DFT results

compound & space group & method & V/N [Å³/atom] & experiment \\
\hline
S$_{2}$SbTl & R$\bar{3}$m & r²SCAN & 25.9 & S2SbTl (P-1): volume = 26.66 Å³/atom (diffraction) \\